Simulation summary

GeIr8Si7 (R3, no. 146) by SevenNet-l3i5 (machine-learned potential) -> Hill shear modulus 35.15 GPa, polycrystalline Young's modulus (Hill) 100.6 GPa, elastic modulus C11 299.1 GPa, elastic modulus C12 228.8 GPa, elastic modulus C13 208.1 GPa, elastic modulus C33 287.5 GPa
Mn2Ni (P4/nmm, no. 129) by MACE-MPA-0 (machine-learned potential) -> Hill shear modulus 68.50 GPa, polycrystalline Young's modulus (Hill) 176.8 GPa, ν_VRH 0.291, v_L (polycrystal) 5.312 km/s, v_t (polycrystal) 2.886 km/s, Debye temperature from elastic constants 426.6 K
As2Nb3Sb2Ta (Pmm2, no. 25) by SevenNet-l3i5 (machine-learned potential) -> Hill shear modulus 48.27 GPa, polycrystalline Young's modulus (Hill) 131.1 GPa, ν_VRH 0.358, v_L (polycrystal) 4.935 km/s, v_t (polycrystal) 2.321 km/s, Debye temperature from elastic constants 287.7 K
Sn2GeSi (P3m1) by DFT (PBE) (remark: doubtful) -> Hill shear modulus 31.61 GPa, polycrystalline Young's modulus (Hill) 78.27 GPa, elastic modulus C11 96.07 GPa, elastic modulus C12 30.02 GPa, elastic modulus C13 20.94 GPa, elastic modulus C33 112.7 GPa
fcc Fe (Fm-3m, no. 225) by DFT (PBEsol) (remark: not the ground state; doubtful) -> Hill shear modulus 192.8 GPa, polycrystalline Young's modulus (Hill) 479.6 GPa, elastic modulus C11 468.9 GPa, elastic modulus C12 232.8 GPa, elastic modulus C44 268.0 GPa, ν_VRH 0.243; vs measured: Young's modulus = 120 GPa (austenite (fcc), 1185 K, dynamic technique), C11 = 154 GPa (fcc, 1428 K), C12 = 122 GPa (γ (fcc), single crystal, 1428 K, adiabatic, approximate), C44 = 77 GPa (fcc, 1428 K); Fe (Im-3m): Poisson's ratio = 0.3 (298 K); Fe (bcc, Im-3m): shear modulus = 81.6 GPa
BInN2 (P-4m2, no. 115) by DFT (PBEsol) -> Hill shear modulus 113.6 GPa, polycrystalline Young's modulus (Hill) 290.6 GPa, elastic modulus C11 397.6 GPa, elastic modulus C12 73.51 GPa, elastic modulus C13 155.1 GPa
rutile (O2Ti) by DFT (PBEsol) -> Hill shear modulus 110.5 GPa, polycrystalline Young's modulus (Hill) 285.6 GPa, elastic modulus C11 278.0 GPa, elastic modulus C12 199.1 GPa, elastic modulus C13 163.3 GPa; vs measured: shear modulus = 111 GPa (rutile), Young's modulus = 282 GPa (rutile, polycrystal, 298 K), C11 = 270.1 GPa (rutile), C12 = 176 GPa (rutile, single crystal, 293 K), C13 = 149 GPa (rutile, single crystal, 293 K)
GaLuO3 (Cm, no. 8) by MACE-MPA-0+D3(BJ) (machine-learned potential) (remark: doubtful: the cells may differ in a second way, such as a distortion that only some of them made, so their differences needn't come from the stated change) -> Hill shear modulus 78.09 GPa, polycrystalline Young's modulus (Hill) 203.9 GPa, ν_VRH 0.306, v_L (polycrystal) 5.714 km/s, v_t (polycrystal) 3.023 km/s, Debye temperature from elastic constants 447.3 K
In3AlO6 (R3) by DFT (PBE) -> Hill shear modulus 72.31 GPa, polycrystalline Young's modulus (Hill) 189.0 GPa, elastic modulus C11 295.8 GPa, elastic modulus C12 140.4 GPa, elastic modulus C13 97.93 GPa
MgReTaZn (F-43m, no. 216) by MACE-MPA-0 (machine-learned potential) -> Hill shear modulus 48.15 GPa, polycrystalline Young's modulus (Hill) 131.5 GPa, elastic modulus C11 189.2 GPa, elastic modulus C12 148.9 GPa, elastic modulus C44 85.02 GPa, ν_VRH 0.365
Au4RbTl6 (P-6m2, no. 187) by PET-OMat-S (machine-learned potential) -> Hill shear modulus 6.31 GPa, polycrystalline Young's modulus (Hill) 17.82 GPa, elastic modulus C11 43.53 GPa, elastic modulus C12 33.49 GPa, elastic modulus C13 28.67 GPa, elastic modulus C33 37.47 GPa
Ba2O3 (I41md) by MACE-MPA-0 (machine-learned potential) -> Hill shear modulus 16.77 GPa, polycrystalline Young's modulus (Hill) 45.84 GPa, elastic modulus C11 90.36 GPa, elastic modulus C12 22.82 GPa, elastic modulus C13 51.26 GPa, elastic modulus C33 95.05 GPa
HfN5Ti4 (R-3m, no. 166) by PET-OMAD-S (machine-learned potential) -> Hill shear modulus 158.8 GPa, polycrystalline Young's modulus (Hill) 396.5 GPa, elastic modulus C11 456.9 GPa, elastic modulus C12 134.1 GPa, elastic modulus C13 190.3 GPa, elastic modulus C33 426.8 GPa; vs measured: Ti0.8Hf0.2N (alloy, Fm-3m): Young's modulus = 447 GPa (film, Berkovich nanoindentation)
GaP (F-43m, no. 216), fixed GaAs cell by RPBE+D3 -> Hill shear modulus 43.34 GPa, polycrystalline Young's modulus (Hill) 98.17 GPa, elastic modulus C11 87.85 GPa, elastic modulus C12 22.87 GPa, elastic modulus C44 52.57 GPa; vs measured: unstrained GaP (F-43m): shear modulus = 55.3 GPa (isotropic average of measured elastic constants), Young's modulus = 142 GPa; unstrained GaP (cubic ZnS structure, F-43m): C11 = 141.2 GPa; unstrained GaP (cubic, F-43m): C12 = 62.5 GPa (single crystal), C44 = 70.5 GPa (single crystal)
AlGaIn2Sb4 (R3m, no. 160) by PBE+D3(BJ) -> Hill shear modulus 23.50 GPa, polycrystalline Young's modulus (Hill) 60.17 GPa, elastic modulus C11 80.31 GPa, elastic modulus C12 30.34 GPa, elastic modulus C13 25.02 GPa, elastic modulus C33 89.13 GPa
wurtzite SiGe (P63mc) by GFN1-xTB (tight binding) -> Hill shear modulus 38.12 GPa, polycrystalline Young's modulus (Hill) 97.91 GPa, elastic modulus C11 133.2 GPa, elastic modulus C12 52.18 GPa, elastic modulus C13 39.79 GPa, elastic modulus C33 150.7 GPa
FeMnPt6 (P4/mmm, no. 123) by SevenNet-l3i5 (machine-learned potential) -> Hill shear modulus 85.38 GPa, polycrystalline Young's modulus (Hill) 226.6 GPa, elastic modulus C11 306.6 GPa, elastic modulus C12 193.6 GPa, elastic modulus C13 173.4 GPa, elastic modulus C33 279.6 GPa
AlO2Rb (Fd-3m, no. 227), fixed CsAlO2 cell by WC -> Hill shear modulus 40.13 GPa, polycrystalline Young's modulus (Hill) 104.1 GPa, elastic modulus C11 108.0 GPa, elastic modulus C12 74.02 GPa, elastic modulus C44 70.42 GPa
AgAl (P4/mmm, no. 123) by PET-OMAD-S (machine-learned potential) -> Hill shear modulus 32.30 GPa, polycrystalline Young's modulus (Hill) 87.28 GPa, elastic modulus C11 147.1 GPa, elastic modulus C12 64.76 GPa, elastic modulus C13 79.81 GPa, elastic modulus C33 136.8 GPa
AsGaInSb (Pmm2, no. 25) by DFT (PBEsol) -> Hill shear modulus 27.62 GPa, polycrystalline Young's modulus (Hill) 70.56 GPa, ν_VRH 0.278, empirically estimated Vickers hardness 4.170 GPa, v_L (polycrystal) 4.012 km/s, v_t (polycrystal) 2.226 km/s
AsBr2RbSn2 (P-6m2, no. 187) by PET-OMat-S (machine-learned potential) -> Hill shear modulus 10.27 GPa, polycrystalline Young's modulus (Hill) 27.09 GPa, elastic modulus C11 32.88 GPa, elastic modulus C12 19.01 GPa, elastic modulus C13 17.83 GPa, elastic modulus C33 52.15 GPa
wurtzite TeZn (P63mc, no. 186) by PET-OMat-S (machine-learned potential) -> Hill shear modulus 20.93 GPa, polycrystalline Young's modulus (Hill) 53.61 GPa, elastic modulus C11 70.78 GPa, elastic modulus C12 31.19 GPa, elastic modulus C13 19.00 GPa, elastic modulus C33 86.41 GPa; vs measured: TeZn (F-43m): shear modulus = 23.4 GPa, Young's modulus = 61 GPa (literature aggregate value)
AlNb3PtW3 (R3, no. 146) by SevenNet-l3i5 (machine-learned potential) -> Hill shear modulus 67.36 GPa, polycrystalline Young's modulus (Hill) 181.9 GPa, elastic modulus C11 286.1 GPa, elastic modulus C12 150.2 GPa, elastic modulus C13 168.7 GPa, elastic modulus C33 274.1 GPa
Cd2HgZnSe4 (Cm) by PET-OMat-S (machine-learned potential) -> Hill shear modulus 17.28 GPa, polycrystalline Young's modulus (Hill) 46.03 GPa, ν_VRH 0.332, v_L (polycrystal) 3.416 km/s, v_t (polycrystal) 1.713 km/s, Debye temperature from elastic constants 187.4 K